First-principles data

compound	space group	method	remark	ΔH_f [eV/atom]	expt.
Ti5MoN6	P-3m1	DFT (PBEsol)	-	-1.66	-
Ag3AuSe2	R32, No. 155	DFT (r2SCAN)	-	-0.11	Ag3AuSe2 (I4132): formation enthalpy -77 kJ/mol (at 298 K, by galvanic cell measurements)
Pb7STe6	R-3m, No. 166	DFT (r2SCAN)	-	-0.53	-
Cs4AuLiAs2	C2/m	DFT (PBEsol)	-	-0.49	-
Na2YAgI6	R3, No. 146	DFT (r2SCAN)	-	-1.44	-
Ti2CO	R3m	DFT (PBEsol)	-	-1.84	-
Ca2AgY	P4mm, No. 99	WC	-	-0.13	-
InGaAs2O8	P-1	DFT (PBEsol)	-	-1.45	-
SrWF6	P312, No. 149	DFT (r2SCAN)	-	-3.05	-
SrAl2S4	I422	hybrid DFT (HSE06)	doubtful: it includes the strain energy of another functional's geometry	-1.61	-
ZrPbO4	I41/a, No. 88	DFT (LDA)	doubtful: it includes the strain energy of another functional's geometry	-2.58	-
MgCuO2	Cmme, No. 67	hybrid DFT (HSE06)	-	-1.56	-
LaY2Cu3O6	C2/m, No. 12	DFT (r2SCAN)	-	-2.56	-
ordered Rb0.5K0.5F	Fm-3m, No. 225	RPA@r2SCAN	-	-2.82	-
Sc2AgGa3	P3m1	r2SCAN+rVV10	-	-0.58	-
NbCuZn	Cmcm, No. 63	DFT (PBEsol)	-	0.03	-